Simulation summary

1. InB2Sb3 (Imm2): PBE+D3 (remark: doubtful) mean density of states in a window of roughly ±0.2 eV centred on E_F 0.083 states/eV per atom
2. NiCoSi4 (R-3m), uniaxial strain ε = +1.5% along [11-20]: GFN1-xTB (tight binding) volume 14 Å³/atom
3. SnPbAu4P4 (Amm2): r2SCAN volume 21 Å³/atom
4. t-ZrO2: PBE crystallographic density D_x 5.907 g/cm³, avg. NN distance r_NN 2.078 angstrom, lattice parameter along the a axis 3.621 angstrom, unit-cell parameter c 5.283 angstrom, closest interatomic contact involving zirconium 2.078 angstrom [experiment: density = 6.09 g/cm³ (tetragonal, ceramic, Y2O3-stabilised), a = 3.596, c = 5.177 Å (diffraction)]
5. B2 MnPd (Pm-3m), +2% uniaxial strain along [001]: PBEsol mean density of states in a window of roughly ±0.4 eV centred on E_F 0.570 states/eV per atom, highest spin moment of any atom 3.756 μB, E(ε) − E(0) -3.970 meV/atom, σ_uniaxial (tensile > 0) -3.894 GPa [experiment: unstrained MnPd (CuAuI type, P4/mmm): ordered moment = 4.4 μB (for Mn, 298 K, neutron diffraction)]
6. Pt2TaTiSi4 (P2/m): PBEsol mean density of states in a window of roughly ±0.2 eV centred on E_F 0.419 states/eV per atom
7. CrMoO5S (Pm), -1.5% (001) biaxial strain, out-of-plane dimension fixed: HSEsol computed minimum direct energy gap 2.163 eV
8. Ni2Pt6Sm2P (Amm2): PBE E_form -0.8 eV per atom